DFT results

PdPt2Te3Se3 (R3)
functional: rVV10
formation energy: -0.32 eV/atom

rhombohedral CaZnPH (R3̄m, #166)
functional: HSE
calculated smallest direct gap: 3.018 eV

tetragonal Hf₃Zn₂In (P4/mmm, #123), +1% uniaxial strain along [001]
functional: r²SCAN
mean transverse strain: -0.366 %

zinc-blende ZnS (F4̄3m, #216)
functional: WC
calculated smallest direct gap: 1.984 eV
experiment: band gap 3.67 eV (sphalerite)

trigonal Ca₂AsH (P3̄m1, #164)
functional: B3PW91
calculated smallest direct gap: 2.098 eV

ST12 Ge, +3% biaxial strain in the (001) plane
functional: LAK
volume: 23.6 Å³/atom
experiment: unstrained Ge (P43212): volume 20.45 Å³/atom (diffraction)

elpasolite Rb₂KGaF₆
functional: GGA-PBEsol
lowest optical phonon at the zone centre (negative if imaginary): -56.35 cm⁻¹

orthorhombic CaIn₂O₄ (Cmcm, #63), +0.5% biaxial strain in the (100) plane
functional: r²SCANh
calculated band gap: 3.14 eV
experiment: unstrained CaIn2O4 (Pnma): band gap 3.2 eV (powder, approximate, RuO2-loaded photocatalyst)

monoclinic SrAl₄S₇ (C2/c, #15), +1% uniaxial strain along [010]
functional: PET-MAD-S 1.6 (machine-learned potential)
energy relative to the unstrained cell: 0.433 meV/atom
uniaxial stress, positive in tension: 0.569 GPa

CsRbSn2O3 (C2), on the lattice of CsKSn2O3
functional: r²SCAN
static dielectric constant: 8.1

wurtzite BeS
functional: PET-OMat-S (machine-learned potential)
remark: without LO-TO splitting
highest zone-center phonon: 605 cm-1

BeZn2SeTe2 (P63mc), on the lattice of BeZn2STe2
functional: PBE0
calculated smallest direct gap: 2.563 eV

tetragonal Zn₅Cu₃ (P4/mmm, #123)
functional: PET-OMAD-S (machine-learned potential)
remark: doubtful: it relaxed to a cell whose proportions differ from the given one's by over 8%
lowest optical phonon at the zone centre (negative if imaginary): 63.25 cm⁻¹

tetragonal Mg₃Cu₂In (P4/mmm, #123)
functional: r²SCAN+SOC
calculated band gap: 0.00 eV

orthorhombic SrYAgSSe₂ (Cmcm, #63)
functional: GGA-PBEsol
volume: 23.5 Å³/atom

trigonal PtAl (P3m1, #156)
functional: r²SCAN
formation energy: -0.61 eV/atom
experiment: PtAl (P213): formation enthalpy -47.95 kcal/mol (298 K)

rhombohedral LuSc₂F₉ (R3̄, #148)
functional: PET-MAD-S 1.6 (machine-learned potential)
bulk modulus: 88 GPa

rhombohedral In₃Al₂P₅ (R3m, #160)
functional: GGA-PBEsol
bulk modulus: 74 GPa

In2BiSbS2 (Cm), -3% uniaxial strain along [010]
functional: DD-r²SCANH
calculated smallest direct gap: 1.581 eV

cubic Ba₂CdSbO₆ (Fm3̄m, #225)
functional: SevenNet-0 (machine-learned potential)
volume: 15.5 Å³/atom

NaGeP (P63mc)
functional: HSE
calculated band gap: 1.20 eV

orthorhombic Zr₂TaNbGe₂ (Immm, #71)
functional: r²SCAN
density of states within about 0.2 eV of the Fermi level: 0.448 states/eV per atom

cubic V₂MoRh (Fm3̄m, #225)
functional: PET-OMat-S (machine-learned potential)
bulk modulus: 213 GPa

Ti3S3SeTe2 (P31m)
functional: rVV10
volume: 23.1 Å³/atom